Computed values

When BN (P-6m2) is measured, the optical gap is 6.04 eV (deep-UV cryogenic micro-photoluminescence of the exciton). HSE06 gives hexagonal BN (P-6m2, #187) a computed electronic band gap of 5.63 eV.
Experimentally, Si0.5Ge0.5 (alloy, amorphous) has an optical gap of 1.45 eV (film, hydrogenated a-Si,Ge:H, about 50 at.% Ge, glow discharge, Tauc plot). GFN1-xTB (tight binding) predicts that Ga substituting for Si in zinc-blende SiGe (F-43m) (6.25% Ga) has a computed largest spacing between adjacent energy levels near the Fermi level of 0.333 eV and a computed E_gap (HOMO-LUMO) of 0.000 eV.
vdW-DF-C09 predicts that the (100) facet of monoclinic YNbO4 (P21, #4) (5.1 Å thick layer) (remark: doubtful: it includes the strain energy of another functional's geometry) has a surface energy γ of 1.32 J/m^2.
When undoped Ta2O5 (phase not stated) is measured, the band gap is 4.2 eV (300 K). HSE06@PBE gives a neutral native oxygen interstitial in orthorhombic Ta2O5 (Cmmm, #65) (supercell size: 28 atoms) a computed largest spacing between adjacent energy levels near the Fermi level of 4.020 eV and a computed E_gap (HOMO-LUMO) of 4.020 eV.
PBEsol gives the (10-10) facet of trigonal LiAuSn2 (P-3m1, #164) (15.0 Å thick layer) a near-Fermi-level density of states (DOS, window half-width ≈ 0.2 eV) of 0.443 states/eV per atom.
PW91 predicts that a neutral iron vacancy defect in orthorhombic FeOF (Pmn21, #31) (supercell size: 24 atoms) has a computed E_gap (HOMO-LUMO) of 0.000 eV.
WC gives the (110) surface of SnS (Pnma) (7.5 Å film) a surface energy γ of 0.43 J/m^2.
r2SCAN+D4 gives a nanosheet of monoclinic Bi2In2As3Br3 (Cm, #8) (1 monolayer) (remark: doubtful: it includes the strain energy of another functional's geometry) a heat of formation of -0.41 eV per atom.
PBE predicts that the (100) facet of tetragonal GeSc2Te4 (I-4m2, #119) (8.9 Å thick layer) has a surface energy γ of 0.22 J/m^2.
PBE+D3(BJ) gives monoclinic In5GaSe6 (Cm, #8) an electron effective mass m* of 0.07 m0.
PBE gives the (001) facet of monoclinic Na3HF2 (C2/m, #12) (19.0 Å thick layer) a surface energy γ of 0.36 J/m^2.
r2SCAN gives the (010) facet of orthorhombic TiPtNiAl3 (Amm2, #38) (5.8 Å thick layer) a computed electronic band gap of 0.00 eV.